Simulation summary

The (10-11) surface of Nb6Ru7 [R-3m] (4.4 Å thick film) was studied in HSE06, where its density of electronic states g(E) within roughly 0.2 eV on either side of the Fermi level equals 0.708 states/eV per atom.
Within r2SCAN, the (110) surface of HfZrAuAg [P4mm] (4.9 Å thick film) is found to have a vacuum work function of 4.13 eV.
Within HISS+SOC, a 2D sheet of WMo2S4Te2 [Cm] (1 layer thick) is found to have a CBM depth below vacuum of 3.73 eV.
Sr2AsPF2 [Pm] was studied in HSE06, where its calculated band gap E_g equals 0.00 eV.
The (100) surface of ZrNbGa [I4/mmm] (9.6 Å film) was studied in v2-sregTM, where its vacuum work function equals 3.83 eV.
Within PBEsol, a neutral Zn-on-Na antisite defect in CaIrO3-type sodium trifluorozincate (supercell of 30 atoms) is found to have a calculated max. energy gap near E_F of 3.018 eV and a calculated ε(lowest unoccupied) − ε(highest occupied) of 0.000 eV.
Within r2SCAN, the (10-10) surface of MgLaZn [P-62m] (19.1 Å thick film) is found to have a vacuum work function of 2.72 eV.
Within r²SCAN+rVV10, Cu at the Ni position (4-fold site) in CaLa2Ni4Ga2 [C2/m] (1-in-12 replacement) is found to have a density of electronic states g(E) within roughly 0.4 eV on either side of the Fermi level of 0.611 states/eV per atom.
Within HISS, the (100) surface of Al2MnWO8 [Cmmm] (9.3 Å thick film) is found to have a magnetic moment per atom of 0.25 Bohr magnetons per atom.
Within PBEsol+DMFT, the (101) surface of Y3Rh2Ag [P4/mmm] (9.7 Å thick film) is found to have a largest paramagnetic-state d-shell local moment at long times of 0.062 Bohr magnetons, a largest equal-time local magnetic moment of any d shell of 1.204 Bohr magnetons and a quasi-particle mass in units of the bare band mass of 1.041.
Within HSE06, CaIn6Sn [P4/mmm] (remark: doubtful) is found to have a density of electronic states g(E) within roughly 0.4 eV on either side of the Fermi level of 0.372 states/eV per atom.
A neutral missing Pt atom in Pt2Cu3 [P42/m] (40-site supercell, μ_Cu at the Cu-rich limit) was studied in HSE06 (remark: doubtful: it includes the strain energy of another functional's geometry), where its defect formation energy equals 0.84 eV.
The (110) surface of Ca2CdAs2 [Cmc21] (12.4 Å thick film) was studied in HSE06, where its calculated smallest valence-to-conduction band gap at the same k-point equals 1.227 eV. When bulk Ca2CdAs2 (Cmc21) is measured, the band gap is 1.0 eV (UV/vis absorption).
A neutral Te-on-Se antisite defect in Cd6SSe2Te3 [Pmm2] (supercell of 24 atoms) was studied in evGW@r²SCAN, where its calculated max. energy gap near E_F equals 1.268 eV and its calculated ε(lowest unoccupied) − ε(highest occupied) equals 1.268 eV.
Within PBEsol, In substituting for Al (site 1 of 2) in Al4Zr2C5 [C2/m] (1 in 12) (remark: doubtful: it relaxed to a cell whose proportions differ from the given one's by over 8%) is found to have an energy of substitution of 2.91 eV.
Within TM, La4RhPd [P4/mcc] is found to have a density of electronic states g(E) within roughly 0.4 eV on either side of the Fermi level of 1.185 states/eV per atom.
A neutral O vacancy (next to 1 Ag, 2 Pt and 1 Sc) in ScAgPtO4 [Imma] (28-atom cell, from the pure elements) was studied in AM05 (remark: doubtful: it includes the strain energy of another functional's geometry), where its defect formation energy equals 2.33 eV.
Within r2SCAN, the (001) surface of silver nickel oxide [C2/c] (7.4 Å thick film) is found to have an avg. NN distance r_NN of 1.928 Å, a film thickness (nucleus to nucleus) of 5.621 Å and a smallest interatomic separation of 1.853 Å.
NbMn2S6 [C2/m] was studied in HSE06+D3(BJ) (remark: doubtful: the cells may be in different spin or electronic states, so their differences needn't come from the stated change), where its magnetic moment per atom equals 0.75 Bohr magnetons per atom.
F at the O position (next to 1 Ir and 5 Li) in Li4IrO5 [I4/m] (dopant: F, 20%) was studied in r2SCAN (remark: doubtful: the average over energy may be far from the value at the Fermi level itself, and can even change the other way), where its density of electronic states g(E) within roughly 0.4 eV on either side of the Fermi level equals 0.465 states/eV per atom.
Within HISS, the (100) surface of D022 MoNi3 [I4/mmm] (3.5 Å film) is found to have a density of electronic states g(E) within roughly 0.2 eV on either side of the Fermi level of 0.660 states/eV per atom.
Within r2SCAN, Ga at the Sc position in NaCl-type scandium monosulphide (1-in-16 replacement) is found to have a cell parameter a of 5.230 Å, a mean distance between the dopant and its 6 nearest neighbours of 2.633 Å and a relative change in volume per atom of 1.174 %.
Within MACE-MPA-0 (machine-learned potential), a neutral missing Se atom in Al2SSe2 [Imm2] (45-atom supercell, referenced to the pure elements) is found to have a defect formation energy of 3.61 eV.
The (100) surface of Sc3Se2S [Immm] (5.6 Å film) was studied in r²SCAN+SOC, where its surface energy per unit area equals 0.96 J m-2.
Ti3CrRu4 [P4/mmm] was studied in PBEsol+DMFT, where its largest paramagnetic-state d-shell local moment at long times equals 2.306 Bohr magnetons and its largest equal-time local magnetic moment of any d shell equals 2.947 Bohr magnetons.
Within PBEsol, a neutral missing Pt atom in Co2PtNi [I4/mmm] (supercell of 36 atoms) is found to have a density of electronic states g(E) within roughly 0.4 eV on either side of the Fermi level of 1.197 states/eV per atom, a spin polarization around the Fermi energy of -64.82 %, a total spin moment m_s of the cell of 41.17 Bohr magnetons and a maximum local spin moment of 1.849 Bohr magnetons.
W at the Nb position in NbMo5 [C2/m] (1-in-6 replacement) was studied in HSE06, where its density of electronic states g(E) within roughly 0.4 eV on either side of the Fermi level equals 0.429 states/eV per atom.
Within HSE03, the (100) surface of Cs2RhF4Cl2 [I4/mmm] (6.9 Å thick film) is found to have a magnetic moment per atom of 0.11 Bohr magnetons per atom.
SrV3O8 [C2/m] was studied in LDA (remark: doubtful: it includes the strain energy of another functional's geometry), where its ΔH_f equals -2.90 eV atom⁻¹.
The (110) surface of ThSi2-type yttrium disilicide [I41/amd] (11.1 Å thick film) was studied in HISS, where its vacuum work function equals 3.93 eV. In experiments on YSi2 (phase not stated), the work function is 3.48 eV (thermionic emission).
Within r2SCAN, HfZrTi2N4 [R-3m] is found to have a cell volume per atom of 10.7 Å^3/atom.
Within LDA, the (11-20) surface of Hg4ZnSe2Te3 [R3m] (6.6 Å film) is found to have a CBM depth below vacuum of 4.34 eV.